Crystal  Symmetry  System  Method  Result  experiment
ordered NaTa$_{0.5}$Nb$_{0.5}$O$_{3}$  P4/m  -  HSE06@PBE  computed band gap 3.83 eV  -
Li2TaPO6  R-3  -  r2SCAN  hole mass (harmonic mean over directions) 2.706 m_e  -
Ga$_{7}$P$_{4}$As$_{2}$Sb  Cm  -  GFN1-xTB (tight binding)  shear modulus (Hill average) 33.61 GPa; Young's modulus (Hill average) 85.68 GPa; Poisson's ratio (Hill average) 0.275; Vickers hardness (empirical estimate) 5.075 GPa; longitudinal speed of sound in a polycrystal 4.945 km/s; transverse speed of sound in a polycrystal 2.756 km/s  -
ordered Sn$_{0.2}$Si$_{0.8}$C  P3m1  +1.5% [11-20] uniaxial strain  PBE+D3(BJ)  volume 11.5 Å³/atom  -
Rb2CaH4  I4/mmm  -3% biaxial strain in the (110) plane  HSE06@PBE  computed band gap 4.47 eV  -
CaFe2O4  Cmcm  -2% uniaxial strain along [001]  PBEsol  lattice constant a 3.100 Å; lattice constant b 9.499 Å; lattice constant c 9.538 Å; density 5.103 g/cm³; mean distance to the nearest neighbour 1.968 Å; shortest distance from O to its first shell of neighbours 1.871 Å  unstrained CaFe2O4 (Pnma): density 4.68 g/cm³
tausonite (strontium titanium oxide)  -  +1.6% biaxial strain parallel to (110)  MS2  computed smallest direct gap 2.450 eV  unstrained SrTiO3 (perovskite, Pm-3m): smallest direct gap 3.75 eV (ellipsometry)
Ag4AuCuSn2  Amm2  -  PET-OMat-S (machine-learned potential)  volume 18.8 Å³/atom  -
Sr$_{3}$ZrHf$_{2}$O$_{9}$  P4/mmm  -3% biaxial strain parallel to (001)  PBE0@PBE  computed band gap 6.10 eV  -
In$_{4}$Ga$_{2}$As$_{3}$Sb$_{3}$  C2  +1.2% [001] uniaxial strain  r2SCAN  energy relative to the unstrained cell 0.678 meV/atom; uniaxial stress, positive in tension 0.639 GPa  -
W$_{3}$CrO$_{12}$  R-3  -  PBE  formation energy -1.88 eV/atom  -
BiAlO$_{3}$  R3  -  SevenNet-0 (machine-learned potential)  volume 12.4 Å³/atom  -
alpha-quartz silicon dioxide  P3$_{2}$21  +2% [11-20] uniaxial strain  PBEsol  mean transverse strain -0.177 %  -
ordered Mg$_{0.25}$Cd$_{0.5}$Zn$_{0.25}$S  P3m1  -  r2SCAN+D3(BJ)  hole mass (harmonic mean over directions) 0.515 m_e  -
MoReSe$_{4}$  P-6m2  pressurized to 3 GPa  optB88-vdW  volume 20.2 Å³/atom  -
β-trisilicon tetranitride  P6$_{3}$/m  -  PBEsol  static dielectric constant 8.2  static permittivity 7.9 (ceramic, hot-pressed, at 10 GHz)